Simulation summary

## monoclinic Zn₂MoO₅ (space group C2, No. 5), under 6 GPa pressure
DFT-HSE06 results
V/N: 11.7 Å^3/atom

## orthorhombic ZrTi₃N₂ (space group Imma, No. 74)
DFT-PBEsol results
V/N: 13.0 Å^3/atom

## monoclinic HfIn₂N₂ (space group Pm, No. 6)
rVV10 results
V/N: 17.1 Å^3/atom

## tetragonal MgPd₅Se (space group P4/mmm, No. 123)
optB86b-vdW results
V/N: 16.0 Å^3/atom

## La2AlGaO6 (space group R-3)
r²SCAN-L results
V/N: 11.4 Å^3/atom

## hexagonal HfSiO₄ (space group P6₃mc, No. 186)
DFT-r2SCAN results
V/N: 22.9 Å^3/atom
expt.: HfSiO4 (I41/amd): volume = 10.73 Å³/atom (diffraction)

## hexagonal MoN (space group P6₃/mmc, No. 194), +2.4% biaxial strain parallel to (112̄0)
r²SCAN+SOC results
V/N: 10.3 Å^3/atom
expt.: unstrained MoN (P63mc): volume = 10.01 Å³/atom (diffraction)

## trigonal TiTaSnSe₆ (space group P3m1, No. 156)
HSE06+D3(BJ) results
V/N: 21.7 Å^3/atom

## hexagonal NaScCdH₆ (space group P6̄, No. 174)
SevenNet-l3i5 (machine-learned potential) results
V/N: 10.7 Å^3/atom

## monoclinic KRbMg₃GeP₄ (space group P2, No. 3)
DFT-HSE06 results
V/N: 25.4 Å^3/atom

## tetragonal PtIr₂Cu (space group P4/mmm, No. 123)
r²SCAN+rVV10 results
V/N: 13.8 Å^3/atom

## tetragonal Ca₂ScAg₃ (space group P4/mmm, No. 123)
DFT-HSE06 results
V/N: 24.0 Å^3/atom

## YScN2 (space group Pmmn), +1.5% biaxial strain in the (001) plane
N12 results
V/N: 12.9 Å^3/atom

## LiYCl4 (space group C2/m)
r²SCAN+D3(BJ) results
V/N: 24.9 Å^3/atom

## Ta2V3C2N3 (space group P-6m2)
MACE-MPA-0 (machine-learned potential) results
V/N: 10.0 Å^3/atom

## orthorhombic InGaS₃ (space group Cmc2₁, No. 36)
HSE06+D3(BJ) results
V/N: 21.5 Å^3/atom

## tetragonal Ag₂ZnZrTe₄ (space group I4̄, No. 82)
N12 results
V/N: 31.6 Å^3/atom

## tetragonal BaSr₃Ni₄Si₄ (space group I4mm, No. 107), +2.25% biaxial strain parallel to (100)
PET-OMAD-S (machine-learned potential) results
V/N: 24.9 Å^3/atom

## rhombohedral Hg₃ZnSTe₃ (space group R3m, No. 160), -1.2% biaxial strain parallel to (112̄0)
HISS results
V/N: 30.1 Å^3/atom

## cubic IrPS (space group P2₁3, No. 198)
DFT-PBEsol results
V/N: 14.9 Å^3/atom

## tetragonal Hf₂Pt₃ (space group I4/mmm, No. 139)
DFT-PBEsol results
V/N: 17.3 Å^3/atom

## cubic RuCu₂Ti (space group F4̄3m, No. 216)
DFT (LDA) results
V/N: 12.6 Å^3/atom

## rhombohedral TiSnPtS₆ (space group R3, No. 146), under 2 GPa pressure
HSE06+D3(BJ) results
V/N: 18.7 Å^3/atom

## orthorhombic CsRbLi₂I₄ (space group Imm2, No. 44), -1% biaxial strain parallel to (100)
MACE-MPA-0 (machine-learned potential) results
V/N: 42.4 Å^3/atom